DFT results

Calculations on MgScAlO₄ (Imma) with LDA yield a computed largest energy gap near the Fermi level of 3.579 eV and a computed HOMO-LUMO gap of 3.579 eV.

Calculations on Cd₇ZnS₅Se₃ (P3m1) with PBEsol yield a computed largest energy gap near the Fermi level of 0.597 eV and a computed HOMO-LUMO gap of 0.597 eV.

With r²SCAN+rVV10, we obtain for BaSr₂GaO₄F (I4/mcm) a computed largest energy gap near the Fermi level of 4.837 eV and a computed HOMO-LUMO gap of 4.837 eV.

With r²SCAN+D3(BJ), we obtain for Sr₃Ga₂As₄ (C2/c) a computed largest energy gap near the Fermi level of 1.090 eV and a computed HOMO-LUMO gap of 1.090 eV.

With HSE06, we obtain for Cd_In in In₂SSe₂ (I4₁md) (1-in-12 replacement) (remark: doubtful) a computed largest energy gap near the Fermi level of 2.046 eV.

With PBEsol, we obtain for V_O[0] (site 1 of 4) in Pb₂HfTiO₆ (Cm) (30-atom supercell) a computed largest energy gap near the Fermi level of 1.424 eV and a computed HOMO-LUMO gap of 0.695 eV.

Calculations on V_F[0] (site 1 of 3) in BaMo₂F₈ (Immm) (33-atom supercell) with HISS (remark: not the ground state) yield a computed largest energy gap near the Fermi level of 2.956 eV, a computed HOMO-LUMO gap of 2.956 eV, a total magnetization of the cell of 19 Bohr magnetons and a largest atomic spin magnetic moment of 2.081 Bohr magnetons.

Calculations on a neutral Cu interstitial in BeHgZn2Te4 (I-4) (32-atom cell) with HSE06 yield a computed largest energy gap near the Fermi level of 1.408 eV and a computed HOMO-LUMO gap of 0.000 eV.

With HSE12s, we obtain for Pb₂Sn₈Se₅Te₅ (P1) a computed largest energy gap near the Fermi level of 0.295 eV and a computed HOMO-LUMO gap of 0.295 eV.

With HISS, we obtain for V_Ga[0] (site 2 of 3) in InGa₅Al₂N₈ (C222) (32-atom supercell) (remark: doubtful: the k-points may have missed a band edge, or a crossing of bands) a computed largest energy gap near the Fermi level of 1.410 eV and a computed HOMO-LUMO gap of 1.410 eV.

With HSEsol, we obtain for Si substituting for Ge in Sr3GeO5 (I4/mcm) (1 in 4) a computed largest energy gap near the Fermi level of 4.689 eV and a computed HOMO-LUMO gap of 4.689 eV.

With HISS+SOC, we obtain for Sn_Si (site 5 of 8) in GeSi₈C (Cm) (dopant: Sn, 3.12%) (remark: doubtful: the cell isn't fully relaxed) a computed largest energy gap near the Fermi level of 0.615 eV and a computed HOMO-LUMO gap of 0.615 eV.

Calculations on Oᵢ[0] in YSc₂InN₄ (Cmmm) (32-atom supercell) with DD-RSH-CAM yield a computed largest energy gap near the Fermi level of 2.249 eV and a computed HOMO-LUMO gap of 2.249 eV.

Calculations on I_Te (next to 6 Li and 3 Na) in NaLiTe (P6̄2m) (1-in-9 replacement) with N12 (remark: doubtful: the moment doesn't fit the electron count, so bands are partly filled on this k-mesh) yield a computed largest energy gap near the Fermi level of 1.584 eV and a computed HOMO-LUMO gap of 0.000 eV.

Calculations on Na_Ta in wolframite-type gallium tantalate (1-in-8 replacement) with r²SCAN yield a computed largest energy gap near the Fermi level of 2.932 eV and a computed HOMO-LUMO gap of 0.000 eV. Experiment gives undoped GaTaO4 (P2/c) a band gap of 4.61 eV (powder, diffuse reflectance).

With r²SCAN+D4, we obtain for N_S (next to 4 Cd) in MgCd₄S₂Se₃ (Cm) (1-in-6 replacement) a computed largest energy gap near the Fermi level of 1.181 eV and a computed HOMO-LUMO gap of 0.000 eV.

With PBEsol0, we obtain for In₇NP₆ (Imm2) a computed largest energy gap near the Fermi level of 1.008 eV and a computed HOMO-LUMO gap of 1.008 eV.

With HSE06, we obtain for K_Nb in Ca₂Nb₂O₇ (calcium pyroniobate) (Fd3̄m) (1-in-8 replacement) a computed largest energy gap near the Fermi level of 2.400 eV, a computed HOMO-LUMO gap of 0.481 eV, a total magnetization of the cell of 4 Bohr magnetons and a largest atomic spin magnetic moment of 0.781 Bohr magnetons. When undoped Ca2Nb2O7 (phase not stated) is measured, the band gap is 4.3 eV (powder).

With sX-LDA, we obtain for Au_Zn (site 2 of 5) in MgZn₅Te₆ (P3m1) (1-in-15 replacement) (remark: doubtful) a computed largest energy gap near the Fermi level of 1.804 eV, a total magnetization of the cell of 0.000 Bohr magnetons and a largest atomic spin magnetic moment of 0.000 Bohr magnetons.

Calculations on P_As[0] (site 2 of 5) in In₄Al₄P₃As₅ (Cm) (32-atom supercell) with HSE06 yield a computed largest energy gap near the Fermi level of 1.704 eV and a computed HOMO-LUMO gap of 1.704 eV.

With DD-r²SCANH, we obtain for As_S (2-fold site) in NaH₂S₂O₄ (C2) (1-in-8 replacement) (remark: doubtful) a computed largest energy gap near the Fermi level of 4.700 eV.

With HSE06, we obtain for CsGaS₃ (P2₁/c) a computed largest energy gap near the Fermi level of 3.625 eV and a computed HOMO-LUMO gap of 3.625 eV. As measured, it has an optical gap of 2.78 eV (at an unstated temperature, by diffuse reflectance spectroscopy, on a powder).

With HSE06, we obtain for Ag_Pt (site 2 of 3) in PtS (platinum monosulfide) (P4₂/m) (1-in-16 replacement) a computed largest energy gap near the Fermi level of 0.650 eV and a computed HOMO-LUMO gap of 0.000 eV. Experiment gives PtS (tetragonal, B17, P42/mmc) a band gap of 0.64 eV (polycrystal, thermal gap, p-type).

Calculations on O_N (site 2 of 4) in Sc₆InN₇ (I4/mmm) (dopant: O, 7.14%) with HSE06 yield a computed largest energy gap near the Fermi level of 0.734 eV and a computed HOMO-LUMO gap of 0.000 eV.